- WSeTe (P63mc, #186), isolated sheet, 1 monolayer: HSEsol calculated lowest direct bandgap 2.058 eV
- ordered Zr0.5Ti0.5O2 (1 0 0) surface (Pmn21, #31), 7.8 Å thick film: GGA-PBEsol calculated lowest direct bandgap 3.866 eV; vs experiment: bulk Zr0.5Ti0.5O2 (alloy, Pbcn): band gap 3.65 eV (diffuse reflectance at room temperature)
- Bi4Sb2STe8 (C2/m, #12): r2SCAN+rVV10 calculated lowest direct bandgap 0.422 eV
- ordered Si0.5Sn0.5 (P3m1, #156): GGA-PBEsol calculated lowest direct bandgap 0.446 eV